Calculated properties

PET-OMat-S (machine-learned potential) predicts that monoclinic intermetallic TiNbAl6 (#12) has a volume of 15.9 Å³ per atom.
DFT (PBE) predicts that monoclinic InSr2SbN4 (#12) (biaxially strained by +1.5% in the (001) plane, cell otherwise fixed) has an energy relative to the unstrained cell of 5.259 meV/atom and a mean in-plane stress, positive in tension of 3.775 GPa.
PET-OMAD-S (machine-learned potential) gives monoclinic palladium cadmium arsenide (Pd3Cd3As2) (#6) (remark: doubtful: it relaxed to a cell whose proportions differ from the given one's by over 8%) a formation energy of -0.23 eV per atom.
GW (G0W0 from PBE) gives cubic gallium monophosphide (uniaxial [110] strain of +2%) a theoretical band gap of 1.90 eV. In the lab, unstrained GaP (F-43m) shows a band gap of 2.26 eV (300 K).
DFT (PBEsol) gives L12 Pd3La (#221) (remark: without LO-TO splitting) a highest zone-center phonon frequency of 160 cm⁻¹.
DFT (PBE) predicts that MnCoNi6 (P4/mmm) (-1.5% uniaxial strain along [001]) has a mean transverse strain of 0.564 %.
PET-OMAD-S (machine-learned potential) predicts that rhombohedral scandium yttrium indium oxide (Sc2YInO6) (#146) has a volume of 12.4 Å³ per atom.
WC gives cubic BaZrO3 (Pm-3m) (+1.2% biaxial strain in the (110) plane) a theoretical smallest direct gap of 3.188 eV. In experiments on unstrained BaZrO3 (cubic perovskite, Pm-3m), the smallest direct gap is 4.86 eV (UV-visible transmittance).